Within Stillinger-Weber (force field), 4H-ZnS (+0.8% biaxial strain in the (0001) plane) is found to have a lowest optical-branch frequency at the BZ center (negative for an imaginary mode) of 57.48 cm⁻¹. Within DFT-PBE, Sr$_2$MnGe$_3$ (Pnnm, no. 58) is found to have an a-axis length of 11.50 Å, a b-axis length of 11.52 Å and a c of 4.447 Å. Within HSE06@PBE, InNbO2Te2 (P21) (+2% uniaxial strain along [001]) is found to have a calculated energy gap of 0.93 eV. Within WC, Bi2TiAlO6 (P4/mmm, no. 123) (remark: doubtful: it includes the strain energy of another functional's geometry) is found to have a ΔE$_f$ of -2.07 eV atom⁻¹. Within DFT-PBEsol, TiN is found to have a DOS near E$_F$ (about ±0.2 eV) of 0.401 states/eV per atom, a Fermi velocity averaged over the Fermi surface of 7.387 10⁵ m/s, an isotropic shear modulus μ (Hill approximation) of 196.9 GPa, a polycrystalline Young's modulus (Hill) of 485.6 GPa, a second-order elastic constant C$_{11}$ of 644.6 GPa and a second-order elastic constant C$_{12}$ of 133.2 GPa. Experiment gives it a shear modulus of 173 GPa (Brillouin scattering), a Young's modulus of 450 GPa (298 K), a C11 of 625 GPa (cubic) and a C12 of 165 GPa (cubic). MgCdPb2O4 (P4mm) was studied in DFT (LDA), where its hole conductivity effective mass (directional harmonic mean) equals 0.882 m0. Cu$_2$PbSnS$_5$ (P3m1, no. 156) was studied in rev-vdW-DF2, where its ΔE$_f$ equals -0.28 eV atom⁻¹. A sheet of WS2 (+1.5% uniaxial strain along a shortest lattice vector) was studied in DFT-PBE, where its a-axis length equals 3.248 Å, its b-axis length equals 5.711 Å, its average nearest-neighbor distance ⟨d$_{NN}$⟩ equals 2.433 Å, its thickness between the outermost atoms equals 3.474 Å, its shortest W–neighbor distance in the first coordination shell equals 2.409 Å and its longest W bond length in the first coordination shell equals 2.790 Å. ordered Ba$_{0.5}$Ca$_{0.5}$ZrO$_3$ (Cmmm, no. 65) was studied in DFT-PBEsol, where its V/N equals 14.0 Å³ per atom. ordered Sc$_{0.5}$Ga$_{0.5}$N (P3m1, no. 156) (at 5 GPa) was studied in DFT-PBEsol, where its Debye temperature from elastic constants equals 495.1 K. Within DFT-r2SCAN, Na2ZnSiO4 (Pc) (+2.4% biaxial strain in the (001) plane) is found to have a conduction-band effective mass of 0.43 m0. Li$_2$MnF$_6$ (P-31c, no. 163) was studied in DFT-PBEsol, where its V/N equals 10.4 Å³ per atom. Experimentally, Li2MnF6 (P-3m1) has a volume of 10.44 Å³/atom (diffraction). Within GW (G0W0 from PBE), A-type Y2O3 (P-3m1) is found to have a calculated energy gap of 5.71 eV. Experiment gives Y2O3 (bixbyite, Ia-3) a band gap of 5.5 eV. Within SevenNet-l3i5+D3(BJ) (machine-learned potential), YLiH$_2$F$_2$ (R3m, no. 160) is found to have a ΔE$_f$ of -1.95 eV atom⁻¹. FePdAgIn (F-43m, no. 216) (at 4 GPa) was studied in DFT-PBEsol, where its V/N equals 15.5 Å³ per atom. Within PET-OMat-S (machine-learned potential), Re$_3$Cr$_3$Pt$_2$ (Amm2, no. 38) is found to have a lowest optical-branch frequency at the BZ center (negative for an imaginary mode) of 102.7 cm⁻¹. ordered InSe$_{0.5}$S$_{0.5}$ (P-6m2, no. 187) was studied in DFT (LDA), where its conduction-band effective mass equals 0.09 m0. Mn$_2$FeNi$_9$ (P4/mmm, no. 123) was studied in DFT-PBE, where its magnetic moment per atom equals 1.26 μ_B/atom. Within DFT (LDA), ordered Si$_{0.5}$Ge$_{0.25}$Sn$_{0.25}$ (P-4m2, no. 115) (-1.2% biaxial strain in the (001) plane) is found to have a V/N of 23.2 Å³ per atom. NbW$_3$S$_3$Se$_5$ (Pm, no. 6) was studied in DFT (LDA) (remark: doubtful: it includes the strain energy of another functional's geometry), where its ΔE$_f$ equals -0.83 eV atom⁻¹. rutile SnO2 (P42/mnm) was studied in PET-MAD-S 1.6 (machine-learned potential), where its lowest optical-branch frequency at the BZ center (negative for an imaginary mode) equals 118.8 cm⁻¹. Within DFT-PBEsol, AuBr (Fm-3m) is found to have a DOS near E$_F$ (about ±0.2 eV) of 0.438 states/eV per atom and a Fermi velocity averaged over the Fermi surface of 5.090 10⁵ m/s. Within CHGNet 0.3.0 (machine-learned potential), GeSi3 (P3m1) (+3% biaxial strain in the (0001) plane) is found to have an energy difference ΔE with respect to the unstrained lattice of 9.995 meV per atom and a mean in-plane stress σ$_∥$ (positive = tensile) of 2.324 GPa. cubic perovskite BaTiO$_3$ (-1.6% uniaxial strain along [110]) was studied in SevenNet-l3i5 (machine-learned potential) (remark: without LO-TO splitting), where its highest Γ-point phonon frequency equals 470 cm⁻¹. In the lab, unstrained BaTiO3 (P4mm) shows a highest zone-centre phonon of 515 cm⁻¹ (single crystal, Raman).